First-principles data

GGA-PBE predicts that V2MnC2 (Pbam, orthorhombic) has a cell parameter a of 5.349 angstrom, a lattice parameter b of 5.383 angstrom and a cell parameter along the c axis of 3.068 angstrom.
GGA-PBEsol gives Ni3TeO6 (R3, rhombohedral) (-2% biaxial strain in the (0001) plane) a cell parameter a of 4.967 angstrom, a cell parameter along the c axis of 14.05 angstrom, a density of 6.633 g/cm3, a ⟨d_NN⟩ of 1.970 angstrom, a shortest bond length from Ni to its first coordination sphere of 1.973 angstrom and a longest center-to-vertex distance in the Ni coordination polyhedron of 2.114 angstrom. Experimentally, unstrained Ni3TeO6 (R3) has a = 5.106, c = 13.762 Å (295 K, X-ray powder diffraction).
GGA-PBE predicts that NbTiGe2Si2 (C2, monoclinic) has a cell parameter a of 4.929 angstrom, a lattice parameter b of 8.536 angstrom, a cell parameter along the c axis of 5.027 angstrom, a density of 6.162 g/cm3, a ⟨d_NN⟩ of 2.600 angstrom and an angle between the a and c axes of the conventional cell of 119.3 deg.
GGA-PBE predicts that CoFeMo4B4 (P4/m, tetragonal) has a cell parameter a of 5.723 angstrom, a cell parameter along the c axis of 3.183 angstrom, a density of 8.632 g/cm3, a ⟨d_NN⟩ of 2.121 angstrom, a shortest bond length from Co to its first coordination sphere of 2.286 angstrom and a longest center-to-vertex distance in the Co coordination polyhedron of 2.286 angstrom.
r²SCAN gives WMoN2 (P63/mmc) (-1.5% biaxial strain in the (0001) plane) a cell parameter a of 2.810 angstrom, a cell parameter along the c axis of 11.59 angstrom, a density of 12.90 g/cm3, a ⟨d_NN⟩ of 2.149 angstrom, a shortest bond length from W to its first coordination sphere of 2.123 angstrom and a longest center-to-vertex distance in the W coordination polyhedron of 2.123 angstrom.
GGA-PBE gives Al9Mn3La2 (Cmcm, orthorhombic) a cell parameter a of 13.24 angstrom, a lattice parameter b of 7.776 angstrom and a cell parameter along the c axis of 9.838 angstrom.
DFT-LDA predicts that TiZr2HfO8 (Pmm2, orthorhombic) has a cell parameter a of 3.503 angstrom, a lattice parameter b of 7.011 angstrom, a cell parameter along the c axis of 5.096 angstrom, a density of 7.122 g/cm3 and a ⟨d_NN⟩ of 1.996 angstrom.
r2SCAN+D3(BJ) predicts that 1T-TiTe2 (P-3m1) has a cell parameter a of 3.779 angstrom, a cell parameter along the c axis of 6.545 angstrom, a density of 6.218 g/cm3, a ⟨d_NN⟩ of 2.762 angstrom, a shortest bond length from Ti to its first coordination sphere of 2.762 angstrom and a longest center-to-vertex distance in the Ti coordination polyhedron of 2.762 angstrom. Experimentally, it has a = 3.766, c = 6.491 Å (octahedral coordination) and a density of 6.26 g/cm³ (CdI2 type, X-ray diffraction).
GGA-PBE gives SnGaS2 (R-3m, rhombohedral) (at 7.5 GPa) a cell parameter a of 3.750 angstrom, a cell parameter along the c axis of 19.15 angstrom, a density of 5.395 g/cm3, a ⟨d_NN⟩ of 2.645 angstrom and a ⟨d_NN⟩ (S site, 6-fold coordination) of 2.693 angstrom.
r²SCAN predicts that T-CuLa2O4 (I4/mmm, tetragonal) (+1% uniaxial strain along [001]) has a cell parameter a of 3.772 angstrom, a cell parameter along the c axis of 13.30 angstrom, a density of 7.114 g/cm3, a ⟨d_NN⟩ of 2.146 angstrom, a shortest bond length from La to its first coordination sphere of 2.341 angstrom and a longest center-to-vertex distance in the La coordination polyhedron of 2.341 angstrom. When unstrained CuLa2O4 (Cmce) is measured, the density is 7.03 g/cm³ (single crystal, annealed in N2). When unstrained CuLa2O4 (K2NiF4 type, I4/mmm) is measured, a = 3.79, c = 13.19 Å (oxygen excess delta, non-superconducting).
PBE+D3(BJ) gives TiS2 (P-3m1, trigonal) (+1.5% biaxial strain in the (0001) plane) a cell parameter a of 3.412 angstrom, a cell parameter along the c axis of 5.467 angstrom, a density of 3.374 g/cm3, a ⟨d_NN⟩ of 2.422 angstrom, a shortest bond length from Ti to its first coordination sphere of 2.422 angstrom and a longest center-to-vertex distance in the Ti coordination polyhedron of 2.422 angstrom. As measured, unstrained TiS2 (CdI2 type, P-3m1) has a = 3.407, c = 5.695 Å (single crystal, X-ray diffraction). As measured, unstrained TiS2 (P-3m1) has a density of 3.28 g/cm³.
GGA-PBE gives ordered Ga0.75Al0.25P (R3m, rhombohedral) (+2.4% biaxial strain in the (0001) plane) a cell parameter a of 3.986 angstrom, a cell parameter along the c axis of 75.49 angstrom, a density of 3.453 g/cm3, a ⟨d_NN⟩ of 2.387 angstrom, a shortest bond length from Ga to its first coordination sphere of 2.385 angstrom and a longest center-to-vertex distance in the Ga coordination polyhedron of 2.426 angstrom.
PBE+U gives NbCoMgO4 (P4122, tetragonal) a cell parameter a of 6.130 angstrom and a cell parameter along the c axis of 8.669 angstrom.
r2SCAN+D3(BJ) gives ordered Sb2S1.5Se1.5 (P21/m, monoclinic) (-0.5% biaxial strain in the (001) plane) a cell parameter a of 11.30 angstrom, a lattice parameter b of 3.891 angstrom, a cell parameter along the c axis of 11.80 angstrom, a density of 5.250 g/cm3, a ⟨d_NN⟩ of 2.565 angstrom and a shortest bond length from Sb to its first coordination sphere of 2.465 angstrom.
rev-vdW-DF2 gives Si5C7 (Amm2, orthorhombic) (at 1 GPa) a cell parameter a of 6.619 angstrom, a lattice parameter b of 2.829 angstrom, a cell parameter along the c axis of 16.36 angstrom, a density of 2.433 g/cm3, a ⟨d_NN⟩ of 1.667 angstrom and a shortest bond length from C to its first coordination sphere of 1.437 angstrom.
r²SCAN predicts that LuYZrTa (Pmm2) (-1.5% biaxial strain in the (001) plane) has a cell parameter a of 3.205 angstrom, a lattice parameter b of 5.069 angstrom, a cell parameter along the c axis of 5.981 angstrom, a density of 9.162 g/cm3, a ⟨d_NN⟩ of 3.064 angstrom and a shortest bond length from Y to its first coordination sphere of 3.179 angstrom.
GGA-PBE predicts that Al5Cu3AuAg (Cm, monoclinic) has a cell parameter a of 12.39 angstrom, a lattice parameter b of 4.185 angstrom, a cell parameter along the c axis of 7.358 angstrom, a density of 6.702 g/cm3, a ⟨d_NN⟩ of 2.514 angstrom and an angle between the a and c axes of the conventional cell of 125.0 deg.
GGA-PBEsol gives WVN2 (Imm2, orthorhombic) (-2% biaxial strain in the (010) plane) a cell parameter a of 2.746 angstrom, a lattice parameter b of 5.524 angstrom, a cell parameter along the c axis of 4.736 angstrom, a density of 12.15 g/cm3, a ⟨d_NN⟩ of 2.097 angstrom and a shortest bond length from N to its first coordination sphere of 2.096 angstrom.
GGA-PBE gives β-quartz SiO2 (+1.2% uniaxial strain along [1-100]) a cell parameter a of 5.151 angstrom, a cell parameter along the c axis of 5.553 angstrom, a density of 2.361 g/cm3, a ⟨d_NN⟩ of 1.624 angstrom, a shortest bond length from O to its first coordination sphere of 1.623 angstrom and a longest center-to-vertex distance in the O coordination polyhedron of 1.625 angstrom. As measured, unstrained SiO2 (β-quartz, P6222) has a = 5.02, c = 5.48 Å and a density of 2.53 g/cm³ (high-temperature phase).
r²SCAN predicts that ordered Sn0.5Ge0.5 (Imm2, orthorhombic) has a cell parameter a of 4.324 angstrom, a lattice parameter b of 4.338 angstrom, a cell parameter along the c axis of 30.78 angstrom, a density of 5.503 g/cm3, a ⟨d_NN⟩ of 2.622 angstrom and a shortest bond length from Ge to its first coordination sphere of 2.544 angstrom.
rev-vdW-DF2 predicts that MoSeTe (P-3m1, trigonal) (+1% biaxial strain in the (0001) plane) has a cell parameter a of 3.455 angstrom, a cell parameter along the c axis of 13.55 angstrom, a density of 7.174 g/cm3, a ⟨d_NN⟩ of 2.614 angstrom, a shortest bond length from Mo to its first coordination sphere of 2.558 angstrom and a longest center-to-vertex distance in the Mo coordination polyhedron of 2.726 angstrom.
PBE+D3(BJ) predicts that ordered Hf0.75Ti0.25Te2 (P2/m, monoclinic) has a cell parameter a of 6.660 angstrom, a lattice parameter b of 3.836 angstrom, a cell parameter along the c axis of 12.95 angstrom, a density of 8.050 g/cm3, a ⟨d_NN⟩ of 2.828 angstrom and an angle between the a and c axes of the conventional cell of 90.16 deg.
GGA-PBEsol predicts that a two-dimensional (2D) nanosheet of ZrSSe has a cell parameter a of 3.682 angstrom, a lattice parameter b of 6.375 angstrom, a ⟨d_NN⟩ of 2.589 angstrom and a z_max − z_min of the atomic positions of 3.238 angstrom.
GGA-PBE gives ZnCuNiTi (P4mm, tetragonal) a cell parameter a of 3.046 angstrom, a cell parameter along the c axis of 5.810 angstrom, a density of 7.253 g/cm3 and a ⟨d_NN⟩ of 2.539 angstrom.
GGA-PBEsol gives SnTi2 (P63/mmc, hexagonal) (-1% biaxial strain in the (0001) plane) a cell parameter a of 4.644 angstrom, a cell parameter along the c axis of 5.586 angstrom, a density of 6.825 g/cm3, a ⟨d_NN⟩ of 2.719 angstrom, a shortest bond length from Ti to its first coordination sphere of 2.681 angstrom and a longest center-to-vertex distance in the Ti coordination polyhedron of 3.023 angstrom. As measured, unstrained SnTi2 (hP6, P63/mmc) has a = 4.65 Å.
rev-vdW-DF2 gives Ga3AlN3Sb (P3m1) (+1% biaxial strain in the (0001) plane) a cell parameter a of 3.199 angstrom, a cell parameter along the c axis of 13.91 angstrom, a density of 5.386 g/cm3, a ⟨d_NN⟩ of 2.045 angstrom, a shortest bond length from Al to its first coordination sphere of 1.900 angstrom and a longest center-to-vertex distance in the Al coordination polyhedron of 1.931 angstrom.
GGA-PBE predicts that Na2OsO4 (P-62m) (-1.2% biaxial strain in the (0001) plane) has a cell parameter a of 9.580 angstrom, a cell parameter along the c axis of 3.211 angstrom, a density of 5.861 g/cm3, a ⟨d_NN⟩ of 2.038 angstrom, a shortest bond length from Na to its first coordination sphere of 2.275 angstrom and a longest center-to-vertex distance in the Na coordination polyhedron of 2.798 angstrom. In experiments on unstrained Na2OsO4 (hexagonal, P-62m), a = 9.613, c = 3.157 Å (powder, 300 K, synchrotron XRD).
GGA-PBE gives CsRb (P4/mmm) (-2.4% biaxial strain in the (001) plane) (remark: doubtful) a cell parameter a of 5.531 angstrom, a cell parameter along the c axis of 6.777 angstrom, a ⟨d_NN⟩ of 5.175 angstrom, a shortest bond length from Cs to its first coordination sphere of 5.175 angstrom and a longest center-to-vertex distance in the Cs coordination polyhedron of 5.531 angstrom.
GGA-PBEsol predicts that GeSi5C5Sn (Cm, monoclinic) has a cell parameter a of 5.664 angstrom, a lattice parameter b of 9.957 angstrom, a cell parameter along the c axis of 5.712 angstrom, a density of 4.289 g/cm3, a ⟨d_NN⟩ of 1.954 angstrom and an angle between the a and c axes of the conventional cell of 109.6 deg.
GGA-PBEsol predicts that alpha-Co (P63/mmc, hexagonal) (-1% biaxial strain in the (0001) plane) has a cell parameter a of 2.430 angstrom, a cell parameter along the c axis of 3.983 angstrom, a density of 9.610 g/cm3, a ⟨d_NN⟩ of 2.430 angstrom, a shortest bond length from Co to its first coordination sphere of 2.430 angstrom and a longest center-to-vertex distance in the Co coordination polyhedron of 2.436 angstrom. Measurements on unstrained Co (hcp, P63/mmc) find a = 2.51 Å (298 K). Measurements on unstrained Co (hexagonal, P63/mmc) find a density of 8.9 g/cm³ (298 K).
GGA-PBE predicts that Cu2GaAlO4 (C2/m) has a cell parameter a of 11.61 angstrom, a lattice parameter b of 2.945 angstrom, a cell parameter along the c axis of 5.119 angstrom, a density of 5.523 g/cm3, a ⟨d_NN⟩ of 1.897 angstrom and an angle between the a and c axes of the conventional cell of 98.44 deg.
GGA-PBEsol gives WLa2O6 (I-42m, tetragonal) (+2% biaxial strain in the (001) plane) a cell parameter a of 4.341 angstrom, a cell parameter along the c axis of 15.87 angstrom, a density of 6.192 g/cm3, a ⟨d_NN⟩ of 2.073 angstrom, a shortest bond length from W to its first coordination sphere of 1.788 angstrom and a longest center-to-vertex distance in the W coordination polyhedron of 1.788 angstrom.